Simulation summary

SevenNet-0 (machine-learned potential) predicts that Ni5PtFe4 (P2/m) (remark: without LO-TO splitting) has a highest optical phonon frequency at Γ of 277 cm^-1.
optB88-vdW predicts that silver (Ag) has a C44 of 41.82 GPa. Measurements on it find a C44 of 46 GPa (fcc, single crystal).
DFT-LDA predicts that pyrite-type PtSb2 (Pa-3) has a near-Fermi-level density of states (DOS, window half-width ≈ 0.4 eV) of 0.168 states/eV per atom.
PBE+U predicts that Co12Gd2P7 (P-6) has a V/N of 12.1 Å^3/atom.
DFT (PBE) gives chalcopyrite magnesium silicon phosphide (I-42d) ((001) in-plane biaxial strain of -1.5%) a lattice parameter along the a axis of 5.660 Å, a c-axis lattice parameter of 10.47 Å, a mass per unit volume of 2.263 g/cm3, a mean nearest-neighbour (NN) spacing of 2.330 Å, a d_min(Si–first shell) of 2.262 Å and a distance from silicon to the furthest atom in its first coordination sphere of 2.262 Å. In experiments on unstrained MgSiP2 (I-42d), a = 5.72, c = 10.11 Å. In experiments on unstrained MgSiP2 (chalcopyrite, I-42d), the density is 2.296 g/cm³ (X-ray).
PBE+U predicts that Ga2Pd9Gd (I41/amd) has a V/N of 16.8 Å^3/atom.
r2SCAN meta-GGA gives VTa4TiC4 (C2/m) a near-Fermi-level density of states (DOS, window half-width ≈ 0.2 eV) of 0.247 states/eV per atom.
PBE+D3(BJ) gives Nb2W2S7Se (Pm) a lattice parameter along the a axis of 5.624 Å, a lattice constant b of 3.242 Å, a c-axis lattice parameter of 12.04 Å, a mass per unit volume of 6.481 g/cm3, a mean nearest-neighbour (NN) spacing of 2.430 Å and a conventional unit-cell parameter β of 90.32 °.
DFT (PBEsol) gives W2NbTa2C5 (R-3m) (pressure: 5 GPa) a near-Fermi-level density of states (DOS, window half-width ≈ 0.2 eV) of 0.317 states/eV per atom.
HSE06@PBE gives GeSi2N4 (P21/m) ((001) in-plane biaxial strain of -1%) a calculated bandgap of 5.52 eV.
PBE+D3(BJ) gives WMo3S6Se2 (Cm) a hole conductivity effective mass (directional harmonic mean) of 0.759 m₀.
PET-MAD-S 1.6 (machine-learned potential) gives TaRb3O8 (I-42m) (+1.2% uniaxial strain parallel to [100]) a V/N of 16.8 Å^3/atom. When unstrained TaRb3O8 (I-42m) is measured, the volume is 16.76 Å³/atom (diffraction).